When a (100)-cut slab of Zr4PtZn (thickness ≈ 11 Å, indexed as {001} in the underlying tetragonal cell, Hf substituted for the outermost Zr) is calculated with DFT-PBEsol, the work function is 3.96 eV.
When Hf2ZrC3 (P-3m1) is calculated with DFT-PBE, the volume is 12.7 Å³ per atom.
When the AgCuIn4 (100) surface (I422) (10.3 Å thick film) is calculated with DFT-r2SCAN (remark: doubtful: it includes the strain energy of another functional's geometry), the surface energy is 0.58 J/m².
When the ordered SnS0.5Se0.5 (11-20) surface (R-3m) (8.3 Å thick film) is calculated with DFT-HSE06, the theoretical band gap is 1.23 eV.
We ran DFT-PBEsol on the (100) surface of TiNbO4 (Cmmm) (13.2 Å film) and found that its surface energy is 0.74 J/m².
We ran DFT (LDA) on Hf4ZrSe10 (C2/m) (remark: doubtful: the gap is so narrow that the bands may be inverted) and found that its hole mass (harmonic mean over directions) is 0.218 m_e.
We ran vdW-DF-cx on a neutral Br antisite on the Pb site (Br_{Pb}) (next to 3 Br and 3 I) in ordered PbBr0.5I1.5 (P3m1) (24-site supercell) (remark: doubtful: the moment doesn't fit the electron count, so bands are partly filled on this k-mesh) and found that its net spin moment of the cell is 0.809 μB and its largest spin moment on one atom is 0.185 μB.
We ran DFT-PBE on ordered Mg0.75Zn0.25SiN2 (R-3m) and found that its density is 4.347 g/cm³, its mean distance to the nearest neighbour is 1.996 Å, its lattice constant a is 5.696 Å, its lattice constant c is 14.79 Å, its mean distance from Zn to its 6 nearest neighbours is 2.190 Å and its mean distance from Mg to its 6 nearest neighbours is 2.186 Å.
We ran DFT-PBE on Ge incorporated on the N sublattice (Ge_{N}) (site 3 of 4) in Sc5InN6 (Cmmm) (1/12 substitution) and found that its lattice constant a is 4.668 Å, its lattice constant b is 14.03 Å, its lattice constant c is 4.616 Å, its mean distance from the doped site to its 6 nearest neighbours is 2.503 Å and its change in volume per atom is 6.777 %.
Experimentally, RuO2 (tetragonal, P42/mnm) has a work function of 5.2 eV. We ran DFT-r2SCAN on the pyrite-type ruthenium dioxide (110) surface (3.4 Å thick film) and found that its work function is 5.33 eV.
When a neutral Pt vacancy defect (Vac_{Pt}) in Fe9CoPt2 (P2/m) (24-site supercell) is calculated with DFT-r2SCAN (remark: doubtful: a label or description may not fit the structure that was computed), the mean outward shift of the defect site's first shell of neighbours is -0.067 Å.
We ran DFT-PBEsol on the MnVO4 (100) surface (Cmmm) (9.4 Å thick film) and found that its density of states within about 0.2 eV of the Fermi level is 0.336 states/eV per atom, its spin polarisation near the Fermi level is 9.82 % and its largest spin moment on one atom is 2.386 μB.
We ran rVV10 on the (111) surface of AuCu3-type YIn3 (Pm-3m) (5.3 Å film) and found that its density of states within about 0.2 eV of the Fermi level is 0.818 states/eV per atom.
We ran PW91 on Mo incorporated on the Ti sublattice (Mo_{Ti}) in TiNbH4 (R-3m) (1/4 substitution) and found that its density of states within about 0.4 eV of the Fermi level is 0.370 states/eV per atom.
We ran DFT (LDA) on the chalcopyrite MgSnAs2 (110) surface (8.7 Å thick film) and found that its electron affinity is 4.48 eV.
We ran vdW-DF on the InGa2P2As (010) surface (Cm) (8.0 Å thick film) (remark: doubtful: it includes the strain energy of another functional's geometry) and found that its surface energy is 0.63 J/m².
We ran DFT-PBE on the ScHf5 (10-10) surface (P-62m) (9.5 Å thick film) and found that its density of states within about 0.2 eV of the Fermi level is 0.890 states/eV per atom.
We ran PET-OMat-S (machine-learned potential) on the L21 Co2NiGe (110) surface (4.0 Å thick film) and found that its surface energy is 1.61 J/m².
As measured, PtSi (Pnma) has a work function of 5.4 eV (300 K). We ran DFT-PBE on the MnP-type platinum silicide (001) surface (12.0 Å thick film) and found that its work function is 4.71 eV.
We ran DFT-PBEsol on ordered In0.75Al0.125Ga0.125Se (P-42m) and found that its density is 5.753 g/cm³, its mean distance to the nearest neighbour is 2.663 Å, its lattice constant a is 7.929 Å, its lattice constant c is 6.508 Å, its mean distance from Ga to its 4 nearest neighbours is 2.446 Å and its mean distance from Al to its 4 nearest neighbours is 2.428 Å.
When the (10-10) face of tantalum nitride (TaN) (P-62m) (16.5 Å thick film) is calculated with DFT (LDA), the surface energy is 3.34 J/m².
We ran DFT-r2SCAN on ordered ZnSn0.5Si0.25Ge0.25N2 (P1) and found that its volume is 12.1 Å³ per atom.
When MgTa2O6 (P42/mnm) is measured, the band gap is 4.28 eV (absorption edge in optical transmission). We ran HSE06@PBE on MgTa2O6 (P42/mnm) and found that its theoretical widest gap near the Fermi level is 4.665 eV and its theoretical gap between filled and empty levels is 4.665 eV.
We ran MACE-MPA-0+D3(BJ) (machine-learned potential) on Hg4TeSO8 (P2) and found that its shear modulus (Hill average) is 11.33 GPa, its Young's modulus (Hill average) is 30.86 GPa, its highest zone-centre vibration of the computed cell is 1124 cm⁻¹, its energy of mixing from Hg2SO4 and Hg2TeO4 in the P2/c structure is 9.200 meV/atom and its Poisson's ratio (Hill average) is 0.362.
We ran LDA (VWN) on the Pt2NiCd (010) surface (C2/m) (8.3 Å thick film) (remark: doubtful: it includes the strain energy of another functional's geometry) and found that its surface energy is 2.14 J/m².
We ran TPSS on a neutral Te vacancy defect (Vac_{Te}) (site 3 of 5) in BiSb3SeTe5 (Cm) (30 atoms per supercell, pure elements as reference) (remark: doubtful: it includes the strain energy of another functional's geometry) and found that its defect formation energy is 1.19 eV.
We ran DFT-PBE on Pd2BiSb (P-6m2) and found that its lattice constant a is 4.215 Å, its lattice constant c is 5.778 Å, its density is 10.15 g/cm³, its mean distance to the nearest neighbour is 2.815 Å and its shortest distance between two atoms is 2.800 Å.
As measured, MoS2 (P63/mmc) has an electron affinity of 4 eV. We ran DFT-PBE on an ultrathin sheet of 3R-molybdenum disulfide (R3m) (4 layers thick) (remark: doubtful) and found that its electron affinity is 4.45 eV.
When AlGa2F9 (P-3m1) is calculated with SevenNet-0 (machine-learned potential), the shear modulus (Hill average) is 58.26 GPa, the Young's modulus (Hill average) is 149.1 GPa, the highest zone-centre vibration of the computed cell is 691.7 cm⁻¹, the Poisson's ratio (Hill average) is 0.280, the longitudinal speed of sound in a polycrystal is 7.369 km/s and the transverse speed of sound in a polycrystal is 4.075 km/s.
When the TaWMo (11-20) surface (P3m1) (4.5 Å thick film) is calculated with PET-OMat-S (machine-learned potential), the surface energy is 2.71 J/m².
We ran DFT-PBEsol on HfCr3N4 (Pm-3m) (remark: not the ground state) and found that its spin polarisation near the Fermi level is 46.32 % and its largest spin moment on one atom is 2.369 μB.
When the MnFe3 (010) surface (Cmmm) (3.9 Å thick film) is calculated with DFT-PBEsol (remark: doubtful), the mean distance to the nearest neighbour is 2.354 Å, the distance between the film's outermost nuclei is 2.015 Å and the shortest distance between two atoms is 2.171 Å.